Calculated properties

crystal; symmetry; case; theory; remark; result; observed
GeBiAsSe4; -; 2D slab; GGA-PBE; doubtful; work function 4.94 eV; -
BiSb3Se2Te4; Cm; 2D slab, 3 layers thick; r²SCAN+D3(BJ); doubtful; electron affinity 4.36 eV; -
ordered TiSi0.5Ge0.5; P-6m2; (010) face, film 7.0 angstroms in thickness; GGA-PBE; -; density of states within about 0.2 eV of the Fermi level 1.059 states/eV per atom; -
AuCu3-type LaSn3; -; (111) face, film 5.5 angstroms in thickness; GGA-PBEsol; -; surface energy 0.68 J/m²; -
W; -; (110) face, film 15.6 angstroms in thickness; vdW-DF-cx; -; calculated band gap 0.00 eV; bulk W (Im-3m): band gap 0 eV (a metal, no gap)
ordered Ge0.5Si0.5O2; C2221; -; r2SCAN meta-GGA; -; calculated band gap 5.04 eV; -
BaTaO3 (barium tantalum oxide); Pm-3m; neutral point defect V_Ta, 35-atom host supercell, chemical potentials taken from the elemental phases; GGA-PBEsol; -; formation energy 1.20 eV; -
GeSn2N4; R3m; -; r²SCAN+rVV10; -; electron effective mass 0.10 electron masses; -
monoclinic CoGe; -; -; MACE-MPA-0 (machine-learned potential); -; formation energy -0.22 eV per atom; -
anatase TiO2; -; (110) face, film 4.0 angstroms in thickness; DFT-LDA; -; surface energy 1.84 J/m²; TiO2 (anatase, I41/amd): mean surface energy 0.7 J/m²
Sb2SeTe2; R-3m; 2D slab, 1L; DFT-LDA; doubtful; electron affinity 4.25 eV; -
Sr2TiNbO6 (strontium titanium niobium oxide); P4/mmm; -; vdW-DF; -; density of states within about 0.4 eV of the Fermi level 0.219 states/eV per atom; -
ordered RuGe0.5Si0.5; P21; (001) face, film 9.5 angstroms in thickness; GGA-PBEsol; -; surface energy 2.46 J/m²; -
Hf2Ta2NbC5 (hafnium tantalum niobium carbide); Cm; neutral point defect Hf_Ta (site 1 of 2), 30 atoms per supercell; r²SCAN+SOC; -; density of states within about 0.4 eV of the Fermi level 0.253 states/eV per atom; -
MgHgSeTe; R3m; neutral point defect V_Mg, 28-atom host supercell, chemical potentials taken from the elemental phases; MACE-MPA-0+D3(BJ) (machine-learned potential); -; formation energy 2.74 eV; -
TiN (titanium nitride); -; (001) face, film 8.5 angstroms in thickness; GGA-PBEsol; doubtful: it includes the strain energy of another functional's geometry; surface energy 1.61 J/m²; -